First-principles data

compound  space group  system  method  remark  V/N [A^3/atom]  measured
CuAu-I ordered InGaAs$_{2}$  -  -  r²SCAN+D4  -  25.2  -
GaAlSe3  C2/m  at 0.5 GPa  PET-MAD-S 1.6 (machine-learned potential)  -  22.3  -
rhombohedral silver bismuth selenide  -  -  PET-OMat-S (machine-learned potential)  -  25.2  volume = 24.77 Å³/atom (diffraction)
ScGaGeSiO$_{7}$  P1  biaxially strained by -2% in the (001) plane  r²SCAN  -  11.0  -
EuNi$_{2}$As$_{2}$  I4/mmm  -  SCAN  -  16.4  -
Si$_{5}$C  I$\bar{4}$m2  [001] axis strained uniaxially by -2%  Tersoff (force field)  doubtful: it relaxed to a cell whose proportions differ from the given one's by over 8%  16.1  -
HfSnTe4  No. 115  -  MACE-MPA-0 (machine-learned potential)  doubtful  31.2  -
NbZr2O6  P-3m1  +1% biaxial strain in the (11-20) plane  GGA-PBE  -  11.0  -
Zn$_{4}$Se$_{3}$S  Pm$\bar{3}$m  -  GGA-PBE  -  18.7  -
TiCoGe$_{2}$  Pmn2$_{1}$  -  GGA-PBEsol  -  13.9  -
Dion–Jacobson CsCa$_{2}$Nb$_{3}$O$_{10}$  P4/mmm  -  MACE-MPA-0 (machine-learned potential)  -  15.3  -
Ce$_{3}$ZrO$_{8}$  C2/c  -  GGA-PBEsol  -  12.6  -